How well do first-principles methods describe Sc(NO3)3·5H2O (P-1)?

Volume: lab: 10.17 Å³/atom (173 K, diffraction) | calculated: r2SCAN+rVV10 9.52 Å³/atom